DFT results

[DFT-r2SCAN] rhombohedral ordered PbHf0.5Zr0.5O3 (R3): static dielectric constant = 14.9
[HSE06+D3(BJ)] monoclinic S2Sb (C2/m): lowest optical phonon at the zone centre (negative if imaginary) = 45.70 cm⁻¹
[GW (G0W0 from HSE06)] trigonal SSeW (P-3m1), -2.4% equibiaxial strain in (0001): calculated band gap = 1.49 eV [experimental value: SSeW (P3m1): optical gap 1.89 eV (film, 1 layer, 4 K, reflectance contrast and photoluminescence)]
[HISS] tetragonal CuNb4Sn (I422): elastic constant C33 = 335.1 GPa, elastic constant C44 = 123.7 GPa, Poisson's ratio (Hill average) = 0.275, longitudinal speed of sound in a polycrystal = 6.078 km/s, transverse speed of sound in a polycrystal = 3.384 km/s, elastic Debye temperature = 431.3 K
[optB86b-vdW] tetragonal Al5CoMo (P4/mmm): density of states within about 0.2 eV of the Fermi level = 0.592 states/eV per atom, spin polarisation near the Fermi level = -6.45 %, largest spin moment on one atom = 0.584 μB
[DFT-HSE06] cubic ordered Mg0.25Cd0.75O (P-43m): calculated band gap = 1.83 eV
[AM05] monoclinic BrCaClH2O2Sr (Cm): calculated smallest direct gap = 4.607 eV
[DFT-r2SCAN] orthorhombic calcium dioxide (Immm), -0.75% equibiaxial strain in (100): longest distance from O to its first shell of neighbours = 1.503 Å, strain normal to the (100) plane = 0.667 %
[N12] ZnGeN2 (I-42d), -1% biaxial strain in the (001) plane: energy relative to the unstrained cell = 1.815 meV/atom, mean in-plane stress, positive in tension = -2.469 GPa
[DFT (LDA)] arsenopyrite-type AsFeTe: volume = 17.3 Å³ per atom
[DFT-r2SCAN] orthorhombic molybdenum hemicarbide (Pnnm): electron-phonon coupling constant λ = 0.731, electrons' mean free path at 300 K = 3.727 nm [experimental value: Mo2C (Pbcn): electron–phonon coupling constant 0.51 (polycrystal, by McMillan's formula, inverted McMillan formula)]
[MACE-MPA-0 (machine-learned potential)] monoclinic HgOSeY (C2) (remark: doubtful): lowest optical phonon at the zone centre (negative if imaginary) = 12.83 cm⁻¹
[DFT-r2SCAN] monoclinic CoNi8Pd3 (C2/m): density = 9.918 g/cm³, mean distance to the nearest neighbour = 2.474 Å, lattice constant a = 7.330 Å, lattice constant b = 7.333 Å, lattice constant c = 5.591 Å, β of the conventional cell = 109.2 °
[DFT (LDA)] tetragonal Ba2ClLuO3 (P4/nmm) (remark: doubtful: it includes the strain energy of another functional's geometry): formation energy = -3.33 eV per atom
[DFT-HSE06] monoclinic CdSnTe4Zn2 (C2/m), +2% equibiaxial strain in (010): volume = 27.1 Å³ per atom
[DFT-r2SCAN] rhombohedral Ba3La4S9 (R3): static dielectric constant = 14.2